DFT results

When Ca2LaBiO6 (C2/m, #12) is calculated with evGW0@r²SCAN, the calculated lowest direct band-gap energy E_dir is 3.795 eV.
We ran MACE-MPA-0 (machine-learned potential) on TaNb11 (Immm, #71) (+0.5% biaxial strain parallel to (010)) and found that its strain energy Es is 0.481 meV atom⁻¹ and its avg. in-plane stress (+ = tension) is 0.804 GPa.
When Cs4Te3Se (Pm, #6) is calculated with Hartree-Fock, the median of the optical transition energies is 12.02 eV.
In the lab, unstrained WO3 (P21/c) shows a smallest direct gap of 3.5 eV (direct optical gap, photoelectrochemical). When α-tungsten trioxide (P4/ncc, #130) (uniaxial [100] strain of +3.6%, laterally clamped) is calculated with r²SCAN-L, the calculated lowest direct band-gap energy E_dir is 0.866 eV.
We ran PBEsol on FeSb2O6 (P42/mnm, #136) and found that its density of states within about 0.4 eV of the Fermi energy is 0.236 states/eV per atom, its degree of spin polarisation around EF is -83.88 % and its maximum site-projected spin moment is 3.665 Bohr magnetons.
We ran PET-MAD-S 1.6 (machine-learned potential) on Ag2CuIn (P3m1, #156) (pressure: 12 GPa) and found that its mean atomic volume is 15.6 Å^3/atom.
When Sn2TaZrO6 (R3m, #160) is calculated with r²SCAN, the density of states within about 0.2 eV of the Fermi energy is 0.490 states/eV per atom.
We ran PBEsol on Sr2Pt4AgAs3 (P-4m2, #115) and found that its mean atomic volume is 19.8 Å^3/atom.
Experimentally, In3AlP4 (alloy, P63mc) has a band gap of 2.05 eV (nanostructure, 300 K, cathodoluminescence). We ran HSE06 on In3AlP4 (Cmmm, #65) and found that its calculated energy gap is 0.00 eV.
When ZnMg4SeTe4 (Imm2, #44) is calculated with r²SCAN, the volumetric mass density is 4.022 g/cm^3, the mean nearest-neighbour distance is 2.697 Å, the a-axis length is 4.442 Å, the unit cell dimension b is 4.445 Å, the unit-cell parameter c is 31.45 Å and the average of the 4 shortest interatomic distances from the Mg site is 2.736 Å.
When TiTaMo4 (Cmmm) is calculated with PBEsol, the density of states within about 0.2 eV of the Fermi energy is 0.574 states/eV per atom.
When Ti2MoCo6Ni3 (R3m, #160) is calculated with PBEsol, the lowest zone-center optical phonon frequency (negative if imaginary) is 143.0 1/cm.
We ran r²SCAN+rVV10 on Sc2MgGeO5 (P3m1) and found that its volumetric mass density is 4.094 g/cm^3, its mean nearest-neighbour distance is 2.122 Å, its a-axis length is 3.183 Å, its unit-cell parameter c is 12.34 Å and its average of the 6 shortest interatomic distances from the Mg site is 2.162 Å.
When TbPdC2 (Amm2) (on the lattice of TbNiC2) is calculated with MS-B86bl, the calculated energy gap is 0.00 eV.
We ran r²SCAN on Na2TeCl4Br2 (I4/mmm, #139) and found that its ΔEf is -1.15 eV per atom.
We ran PBEsol on copper cadmium germanium sulfide (P1, #1) and found that its ΔE relative to the I-42m configuration is 17.46 meV atom⁻¹.